Calculated properties

Crystal, Space group, Functional, Result, expt.
Li5GeP3, C2/c, DFT-PBE, density 2.215 g/cm³; mean distance to the nearest neighbour 2.448 Å; lattice constant a 12.99 Å; lattice constant b 5.848 Å; lattice constant c 8.323 Å; β of the conventional cell 108.3 °, "Li5GeP3 (CaF2 type, Fm-3m): density = 2.18 g/cm³ (X-ray density)"
HfVCN, R3m, DFT (LDA), density 10.60 g/cm³; mean distance to the nearest neighbour 2.122 Å; lattice constant a 3.056 Å; lattice constant c 14.84 Å; mean distance from the V site to its 6 nearest neighbours 2.104 Å, -
HfSiO4, P-6m2, DFT (r2SCAN), density 3.282 g/cm³; mean distance to the nearest neighbour 1.693 Å; lattice constant a 5.801 Å; lattice constant c 9.395 Å; mean distance from the Hf site to its 4 nearest neighbours 1.927 Å, "HfSiO4 (tetragonal, I41/amd): density = 7 g/cm³ (298 K)"
PtPdGeSi, Pmc21, DFT-PBEsol, density 10.86 g/cm³; mean distance to the nearest neighbour 2.437 Å; lattice constant a 3.598 Å; lattice constant b 6.060 Å; lattice constant c 5.641 Å; mean distance from the Pd site to its 10 nearest neighbours 2.684 Å, -
GeSi4C5, R3m, DFT-PBE, density 3.756 g/cm³; mean distance to the nearest neighbour 1.903 Å; lattice constant a 3.127 Å; lattice constant c 38.38 Å; mean distance from the Ge site to its 4 nearest neighbours 1.958 Å, -
HfZr3Se8, Pmmm, DFT-PBE, density 6.346 g/cm³; mean distance to the nearest neighbour 2.790 Å; lattice constant a 4.938 Å; lattice constant b 6.653 Å; lattice constant c 8.633 Å; mean distance from the Se site to its 4 nearest neighbours 2.855 Å, -
LaTiGe3, P63/mmc, DFT-PBE, density 6.514 g/cm³; mean distance to the nearest neighbour 2.719 Å; lattice constant a 6.342 Å; lattice constant c 5.924 Å; mean distance from the Ti site to its 6 nearest neighbours 2.622 Å, "a = 6.3, c = 5.915 Å (powder X-ray diffraction)"
Au3Bi2, P-3m1, DFT-PBE, density 13.32 g/cm³; mean distance to the nearest neighbour 2.866 Å, -